DFT results

When delafossite CuLaO2 [R-3m] ((11-20) biaxial strain, ε = -1.5%) is calculated with hybrid DFT (HSE06), the volume is 18 Å³/atom. As measured, unstrained CuLaO2 (R-3m) has a volume of 18.10 Å³/atom (diffraction). We ran hybrid DFT (HSE06) on Ba2MgMoO6 [Fm-3m] and found that its volume is 13 Å³/atom. When B8 BaO is calculated with BEEF-vdW, the volume is 21 Å³/atom. We ran DFT-PBEsol on HfO6SbSr2 [P2_1/c] and found that its volume is 14 Å³/atom. We ran DFT (r2SCAN) on Cs3O4Sb [Imm2] and found that its volume is 26 Å³/atom. When Mg2Ni2Si3 [C2/m] (under uniaxial strain of +2% in the [100] direction) is calculated with PET-OMAD-S (machine-learned potential), the volume is 14 Å³/atom. We ran DFT-PBEsol on OSiV3 [Cmcm] and found that its volume is 11 Å³/atom. When C7H8N2O2 [Cc] is calculated with r2SCAN+D3(BJ), the volume is 9 Å³/atom. In experiments on it, the volume is 9.56 Å³/atom (150 K, diffraction). When ordered In0.8Ga0.2N [I4/m] (under uniaxial strain of +1.6% in the [100] direction) is calculated with MACE-MPA-0 (machine-learned potential), the volume is 12 Å³/atom. We ran HSE06+D3 on C6H2Br2N2O [P2_12_12_1] (P = 4 GPa) and found that its volume is 12 Å³/atom. Measurements on C6H2Br2N2O (P212121) at ambient pressure find a volume of 13.87 Å³/atom (200 K, diffraction). We ran PET-OMAD-S (machine-learned potential) on Mo2NiPt [Pmm2] (P = 2 GPa) and found that its volume is 14 Å³/atom. We ran DFT (r2SCAN) on Hf2N6V3Zr [P-62m] and found that its volume is 10 Å³/atom. We ran DFT-PBEsol on Sr2CuP2O8 [C2/m] and found that its volume is 14 Å³/atom. When Kr [Im-3m] is calculated with rVV10, the volume is 43 Å³/atom. When AgAuCu4Y6 [I4/mmm] is calculated with HSEsol, the volume is 21 Å³/atom. We ran DFT (r2SCAN) on GeSe4SrZn [Ama2] and found that its volume is 27 Å³/atom.